Task: estimate the r2SCAN50 result for BaSrCaF6 (Imm2).
Answer: theoretical electronic band gap 12.46 eV

Q: What does HSE06+D3(BJ) give for Zr2SSeTe2 (P3m1) (P = 1 GPa)?
A: The D(E) averaged from about 0.2 eV below to about 0.2 eV above EF is 0.130 states/eV per atom.

Measurements on GeO2 (amorphous) find a longitudinal speed of sound of 3510 m/s, a transverse speed of sound of 2.21 km/s (290 K) and a Debye temperature of 309 K (low-temperature limit). Measurements on GeO2 (amorphous, glass) find a Young's modulus of 43.3 GPa. Measurements on GeO2 (amorphous, vitreous) find a shear modulus of 18.1 GPa (298 K) and a Poisson's ratio of 0.19 (77 K).
Q: What does PET-OMAD-S (machine-learned potential) give for germanium(IV) oxide (Ama2)?
A: The VRH shear modulus G is 19.12 GPa, the polycrystalline Young's modulus (Hill) is 46.78 GPa, the Poisson's ratio (Voigt–Reuss–Hill average) is 0.223, the polycrystalline P-wave velocity is 3.899 km s⁻¹, the transverse sound velocity vt of the polycrystalline aggregate is 2.327 km s⁻¹ and the ΘD (elastic) is 301.8 K.

Q: What does PET-OMat-S+D3(BJ) (machine-learned potential) give for Mg2SCl2 (R-3m) (remark: without LO-TO splitting)?
A: The highest phonon wavenumber at q = 0 (without LO–TO splitting) is 384 1/cm.

Task: estimate the MS-B86bl result for BaGa4 (I4/mmm).
Answer: D(E) averaged from about 0.2 eV below to about 0.2 eV above EF 0.281 states/eV per atom

Task: estimate the PBEsol result for Mg3Te2S (Cc) (remark: doubtful).
Answer: harmonic average of the effective mass of holes over crystal directions 0.622 m₀

Task: estimate the PBEsol result for YFe2Ga2C (P4/mmm).
Answer: lowest zone-center optical phonon frequency (negative if imaginary) 130.6 1/cm

Task: estimate the WC result for InZrCu4 (F-43m).
Answer: lowest zone-center optical phonon frequency (negative if imaginary) 108.0 1/cm

Task: estimate the r2SCAN+rVV10 result for tetragonal scheelite bismuth vanadium tetraoxide (biaxially strained by +3% in the (110) plane, cell otherwise fixed).
Answer: theoretical Eg^dir 2.532 eV

As measured, PbS (Fm-3m) has a highest zone-centre phonon of 65 cm⁻¹ (at 300 K).
Q: What does LDA give for galena (lead monosulfide) (Fm-3m) (remark: without LO-TO splitting)?
A: The highest phonon wavenumber at q = 0 (without LO–TO splitting) is 94 1/cm.

Task: estimate the HSE06 result for Cd4ZnS5 (I-4m2).
Answer: theoretical electronic band gap 2.23 eV

Task: estimate the r2SCAN+D3(BJ) result for GaAlSeS (P3m1).
Answer: lattice parameter a 3.670 Å, c 7.943 Å, volumetric mass density 3.723 g/cm3, mean nearest-neighbour (NN) spacing 2.385 Å and average distance from Se to its 3 nearest neighbors 2.438 Å

Task: estimate the r2SCAN+D3(BJ) result for VClBr3 (Pmn2_1).
Answer: enthalpy of formation -1.22 eV per atom

As measured, CuGaO2 (R-3m) has a volume of 11.32 Å³/atom (diffraction).
Task: estimate the HSE06 result for alpha-copper(I) gallium oxide.
Answer: mean atomic volume 11.0 Å³ per atom

Task: estimate the PET-OMAD-S (machine-learned potential) result for BaZnAgSnGe (Imm2) (remark: without LO-TO splitting).
Answer: highest phonon wavenumber at q = 0 (without LO–TO splitting) 179 1/cm

Q: What does r2SCAN give for L10 VRh?
A: The lowest zone-center optical phonon frequency (negative if imaginary) is 175.7 1/cm.

Task: estimate the GW (G₀W₀@HSE06) result for In2Al3As4Sb (Cm).
Answer: theoretical Eg^dir 1.752 eV

Q: What does PBEsol give for Zn5S4Se (R3m)?
A: The enthalpy of formation is -0.79 eV per atom.

Task: estimate the r2SCAN result for BaSrGa2Ge2 (P4mm).
Answer: product of resistivity and electron mean free path along the c direction 190.4 10⁻¹⁶ Ω m²

Q: What does OFR2 give for IrRhCdGa (F-43m)?
A: The enthalpy of formation is -0.20 eV per atom.

Q: What does HSE06 give for Ba3NiO4 (R-3c) (uniaxially strained by +2.4% along [11-20], zero transverse strain)?
A: The largest single-site spin moment (m_max) is 1.526 μB, the elastic strain energy is 4.214 meV per atom and the uniaxial stress σ (positive in tension) is 2.900 GPa.

Task: estimate the BEEF-vdW result for BaSrAl4S4Se4 (C222) (P = 4 GPa).
Answer: mean atomic volume 24.6 Å³ per atom

Q: What does r2SCAN+D3(BJ) give for AgIn2PS2 (I-4m2) (constrained to the AgIn2AsS2 lattice)?
A: The theoretical electronic band gap is 0.48 eV.

Q: What does HSE06 give for Zn2Ge2P3As (C2)?
A: The theoretical Eg^dir is 1.983 eV and the harmonic average of the effective mass of holes over crystal directions is 0.229 m₀.

Task: estimate the PBEsol result for CsKSe (F-43m).
Answer: bulk modulus B 15 GPa

Q: What does PBEsol give for Ga3AlAs3Sb (R3m) (+1.2% shear strain between [0001] and [1-100])?
A: The lowest zone-center optical phonon frequency (negative if imaginary) is 40.48 1/cm.

Q: What does rVV10 give for BaAs2O4 (R-3m) (remark: doubtful: two programs disagree under rVV10)?
A: The lowest zone-center optical phonon frequency (negative if imaginary) is -74.01 1/cm.

In the lab, Ca2Sb2O7 (Fd-3m) shows a volume of 12.27 Å³/atom (diffraction).
Q: What does Hartree-Fock give for calcium pyroantimonate (C2/m)?
A: The mean atomic volume is 16.3 Å³ per atom.

Q: What does PBEsol give for IrPd3Cu4 (P4/mmm)?
A: The bulk modulus B is 204 GPa.

Task: estimate the r2SCAN+rVV10 result for Ir7Ga (Fm-3m).
Answer: mean atomic volume 14.1 Å³ per atom

Task: estimate the PET-OMAD-S (machine-learned potential) result for MgCd4S5 (I-4m2).
Answer: bulk modulus B 59 GPa

Task: estimate the r2SCAN result for HfTiTa8Mo2 (P-1).
Answer: mean atomic volume 17.8 Å³ per atom